First-principles data

SnSi4C5 [Imm2]
functional: mBJ
theoretical band gap: 1.66 eV

Ge1 O8 Si1 Sn2 [Cmm2]
functional: B3LYP
theoretical band gap: 3.62 eV

CdZn2S3 [P63mc]
functional: Stillinger-Weber (force field)
volume: 21.4 Å³/atom

paraelectric lithium niobate
functional: GGA-PBEsol
remark: doubtful: it includes the strain energy of another functional's geometry
formation energy: -2.62 eV/atom
lab value: LiNbO3 (hexagonal, R3c): formation enthalpy = -1365.2 kJ/mol (298 K)

GeSi3 [C2/m], +1.5% uniaxial strain along [100]
functional: Tersoff (force field)
volume: 20.8 Å³/atom

C8 Si5 Ta3 [P-4]
functional: rSCAN
formation energy: 0.03 eV/atom

C1 Hf2 N3 Ti2 [R3m], under biaxial strain of -1% in the (0001) plane
functional: GGA-PBE
theoretical band gap: 0.00 eV

Al10 Cr1 W1 [P312]
functional: GGA-PBE
volume: 15.1 Å³/atom

Au3 In3 Zr2 [Amm2]
functional: GGA-PBE
remark: doubtful: it includes the strain energy of another functional's geometry
formation energy: -0.32 eV/atom

Ba1 O6 Sr1 Zr2 [Amm2]
functional: vdW-DF-cx
remark: doubtful
lowest optical phonon at the zone centre (negative if imaginary): 31.05 cm⁻¹

Ga2PAs [Cm], +1.5% biaxial strain in the (001) plane
functional: PET-OMAD-S (machine-learned potential)
volume: 21.7 Å³/atom

Cr5FeSe3Te3 [P3m1]
functional: r²SCAN
remark: doubtful: it includes the strain energy of another functional's geometry
formation energy: -0.31 eV/atom

Cu1 Zn4 [C2/m]
functional: MACE-MPA-0 (machine-learned potential)
volume: 14.0 Å³/atom

rutile (titanium dioxide), under biaxial strain of +0.5% in the (001) plane
functional: GFN1-xTB (tight binding)
energy relative to the unstrained cell: 0.330 meV/atom
mean in-plane stress, positive in tension: 1.134 GPa

Pb2 Se1 Te2 Zn1 [I4mm]
functional: r²SCAN
volume: 29.7 Å³/atom

niobium diantimonide [C2/m], under biaxial strain of -0.8% in the (010) plane
functional: GGA-PBEsol
volume: 21.9 Å³/atom
lab value: unstrained NbSb2 (C2/m): volume = 22.35 Å³/atom (diffraction)

wurtzite silver iodide
functional: GGA-PBEsol
volume: 33.5 Å³/atom
lab value: volume = 34.03 Å³/atom (diffraction)

beta-lithium phosphate
functional: GGA-PBE
volume: 9.9 Å³/atom
lab value: volume = 9.72 Å³/atom (diffraction)

Ge3 O8 Si1 [R-3], under biaxial strain of -2.4% in the (0001) plane
functional: GGA-PBEsol
energy relative to the unstrained cell: 19.94 meV/atom
mean in-plane stress, positive in tension: -16.17 GPa

Ba2 O6 Ti1 Zr1 [P4/mmm], under biaxial strain of -2% in the (001) plane
functional: rigid-ion Morse (force field)
energy relative to the unstrained cell: 12.49 meV/atom
mean in-plane stress, positive in tension: -7.585 GPa

rock-salt germanium carbide [Fm-3m]
functional: WC
remark: doubtful: it includes the strain energy of another functional's geometry
formation energy: 1.22 eV/atom

Ge1 S2 Sn1 [Pmc2₁]
functional: DFT-LDA
remark: without LO-TO splitting
highest zone-center phonon frequency: 309 cm-1

Al3PAs2 [Cc]
functional: GGA-PBEsol
density: 3.277 g/cm³
mean distance to the nearest neighbour: 2.404 Å
lattice constant a: 6.874 Å
lattice constant b: 11.91 Å
lattice constant c: 6.873 Å
β of the conventional cell: 109.4 °

Be2 C1 Ca1 S1 [P3m1], under biaxial strain of +1.2% in the (0001) plane
functional: GLLB-SC
theoretical band gap: 2.52 eV